Computed values

Calculations on Ru2MgBaO8 [P-3] with r2SCAN meta-GGA yield an energy above the convex hull of 95 meV/atom, an energy of cohesion of 4.91 eV/atom and a volumetric mass density of 4.39 g/cc. With r2SCAN meta-GGA, we obtain for Sc4CoRu2In [R-3m] an In 5s orbital occupancy per atom of 1.2, an occupied In 5s band center relative to the Fermi level of -6.29 eV, an In 5p orbital occupancy per atom of 2.6 and an occupied In 5p band center relative to the Fermi level of -2.33 eV. With r2SCAN meta-GGA, we obtain for CuEuTeF [P4/nmm] a Eu 5d orbital occupancy per atom of 0.9, a band center ε_5d − E_VBM of occupied Eu states of -5.17 eV, a Eu 4f orbital occupancy per atom of 7.0, a band center ε_4f − E_VBM of occupied Eu states of -0.12 eV, a Cu 3d orbital occupancy per atom of 9.8 and a band center ε_3d − E_VBM of occupied Cu states of -3.25 eV. Calculations on LaSiO3F [P-62c] with r2SCAN meta-GGA yield an O 2p orbital occupancy per atom of 5.0, a band center ε_2p − E_VBM of occupied O states of -2.36 eV, a F 2p orbital occupancy per atom of 5.5 and a band center ε_2p − E_VBM of occupied F states of -3.26 eV. With r2SCAN meta-GGA, we obtain for In5Pd6Ti [Cmmm] a mean net atomic charge of Ti from Bader analysis of 1.52 e, a mean net atomic charge of Pd from Bader analysis of -0.72 e and a mean net atomic charge of In from Bader analysis of 0.56 e. With r2SCAN meta-GGA, we obtain for Sn2Pt9Mo [P4/mmm] a calculated band gap of 0.00 eV. With r2SCAN+rVV10, we obtain for HgSeHI [R3m] a minimum H–Se interatomic distance of 1.48 Å, a minimum Hg–Se interatomic distance of 2.71 Å and a minimum Hg–I interatomic distance of 2.72 Å. Calculations on Pt6Rh2Co [Fmmm] with r2SCAN meta-GGA yield a size of the spin moment per cobalt atom with spin-orbit interaction included of 2.32 Bohr magnetons, a size of the spin moment per rhodium atom with spin-orbit interaction included of 0.76 Bohr magnetons, a size of the spin moment per platinum atom with spin-orbit interaction included of 0.24 Bohr magnetons and a net spin magnetic moment including spin–orbit interaction of 5.06 μB per formula unit. With r2SCAN+rVV10, we obtain for C4H12O10Sr [P-1] a H 1s orbital occupancy per atom of 0.4, a band center ε_1s − E_VBM of occupied H states of -6.54 eV, a C 2p orbital occupancy per atom of 2.2, a band center ε_2p − E_VBM of occupied C states of -5.63 eV, an O 2p orbital occupancy per atom of 4.9 and a band center ε_2p − E_VBM of occupied O states of -3.48 eV. With r2SCAN meta-GGA, we obtain for Ru4CaB4 [P42/n] a reflectivity for light of wavelength 450 nm of 48 %, a reflectivity for light of wavelength 550 nm of 47 %, a reflectivity for light of wavelength 633 nm of 46 % and a reflectivity for light of wavelength 650 nm of 46 %. With r2SCAN meta-GGA, we obtain for HfAgSr2S5 [Cmc21] a minimum Ag–S interatomic distance of 2.38 Å, a minimum Hf–S interatomic distance of 2.48 Å and a minimum Sr–S interatomic distance of 2.96 Å. With r2SCAN meta-GGA, we obtain for In5IrY [P4/mmm] a density of states at the Fermi level of 0.31 per eV per atom. Calculations on MgPTe3 [C2/m] with r2SCAN+rVV10 yield a stiffness matrix element C44 of 7.1 GPa, a stiffness matrix element C55 of 7.3 GPa, a stiffness matrix element C66 of 24.8 GPa, a stiffness matrix element C15 of 1.0 GPa, a stiffness matrix element C25 of -1.1 GPa and a stiffness matrix element C35 of -0.2 GPa. Calculations on Ir-193 Moessbauer spectrometry of GaZn2IrBa [P4/mmm] with r2SCAN meta-GGA yield a chemical isomer shift of Ir relative to iridium metal of 0.45 mm/s. Calculations on TiCaO3 [P21/c] with r2SCAN meta-GGA yield a calcium electric field gradient (Vzz) of -4.80 ×10²¹ V/m², an EFG asymmetry (Ca) of 0.28, an unsigned quadrupole coupling constant (QCC) of Ca of 4.73 MHz, a highest nuclear quadrupole resonance frequency of calcium of 1.01 MHz, a titanium electric field gradient (Vzz) of -6.80 ×10²¹ V/m² and an EFG asymmetry (Ti) of 0.22. Experiment gives TiCaO3 (Pnma) a field gradient asymmetry of 0.75 (for Ca, by solid-state nuclear magnetic resonance, on a powder) and a quadrupole coupling of 2.09 MHz (for Ca, for ⁴³Ca, by solid-state nuclear magnetic resonance, on a powder). Calculations on Al4Ga2AgLa [P4/mmm] with r2SCAN meta-GGA yield a real part of the relative permittivity at 633 nm of 1.9 and an imaginary relative permittivity (2nk) at 633 nm of 20. With r2SCAN meta-GGA, we obtain for Al3Ag12Mg [P4/mmm] an unscreened intraband plasma energy of 7.73 eV, a lowest unscreened intraband plasma energy over electric-field directions of 7.43 eV, a localized surface plasmon resonance quality factor −ε1/ε2 at 633 nm of 1.6, an opaque-surface solar absorptance α_sol of 18 %, a luminous transmittance T_lum for a 10 nm thin film of 41 % and a width of the hyperbolic frequency range of 0.00 eV. With r2SCAN+rVV10, we obtain for HoPSe2S2 [P-1] a formation energy from the elements of -1.10 eV/atom. With r2SCAN meta-GGA, we obtain for MnCr2GeN [Pmm2] a formation energy from the elements of -0.33 eV/atom. With r2SCAN meta-GGA, we obtain for GaNi15Ge4 [P4/mmm] a calculated band gap of 0.00 eV. With r2SCAN meta-GGA, we obtain for MgPbSi2O6 [C2/c] an O 2p orbital occupancy per atom of 5.2 and a band center ε_2p − E_VBM of occupied O states of -3.17 eV. Calculations on BiAu4Sb3 [Pm-3m] with r2SCAN meta-GGA yield a reflectivity for light of wavelength 450 nm of 83 %, a reflectivity for light of wavelength 550 nm of 77 %, a reflectivity for light of wavelength 633 nm of 76 % and a reflectivity for light of wavelength 650 nm of 77 %. With r2SCAN meta-GGA, we obtain for Zn2CaSrGe2 [P-3m1] a highest nuclear quadrupole resonance frequency of germanium of 1.16 MHz. With r2SCAN meta-GGA, we obtain for MoEu2KO6 [C2/m] an intraband plasma frequency of 0.32 eV, a √⟨v_F²⟩ of 0.22 ×10⁵ m/s, a ρ0 × λ of 123 ×10⁻¹⁶ Ω m², a minimum plasma energy ħω_p of 0.24 eV, a largest principal plasma frequency of 0.40 eV and a resistivity–mean free path product along the best axis of 84.4 ×10⁻¹⁶ Ω m². Calculations on In7Sn [Fm-3m] with r2SCAN meta-GGA yield a mean atoms-in-molecules (AIM) basin volume for In of 26.0 Å³ and a mean atoms-in-molecules (AIM) basin volume for Sn of 28.6 Å³. With r2SCAN meta-GGA, we obtain for Ga4InZn3Sr2 [P-4m2] an interband part of Im ε(ω) at a photon energy of 3 eV of 18 and an interband part of Im ε(ω) at a photon energy of 5 eV of 4.8. With r2SCAN meta-GGA, we obtain for Au5Y3 [P-62m] a mean net atomic charge of Y from Bader analysis of 1.82 e and a mean net atomic charge of Au from Bader analysis of -1.09 e. Calculations on RuWB [C2/m] with r2SCAN meta-GGA yield a stiffness matrix element C46 of -25.1 GPa. Calculations on Sr6FeC2N7 [P21212] with r2SCAN meta-GGA yield a logarithmic volume derivative of the magnetic moment of 0.10 and a bulk modulus (K) of 61.1 GPa. With r2SCAN+rVV10, we obtain for LaCs3Cl6 [C2/c] an energy above the convex hull of 18 meV/atom, an energy of cohesion of 4.01 eV/atom and a volumetric mass density of 3.46 g/cc. With r2SCAN meta-GGA, we obtain for AuPtMg [Cm] a ratio of absorption cross-section to particle volume for a small sphere suspended in water at wavelengths of 400 to 700 nm of 19 μm²/μm³ and a ratio of absorption cross-section to particle volume for a small sphere suspended in water at wavelengths of 700 to 1350 nm of 5.0 μm²/μm³. With r2SCAN meta-GGA, we obtain for Cr3La2O12 [Fddd] an energy above the convex hull of 0.0 meV/atom, an energy of cohesion of 5.58 eV/atom and a volumetric mass density of 3.87 g/cc.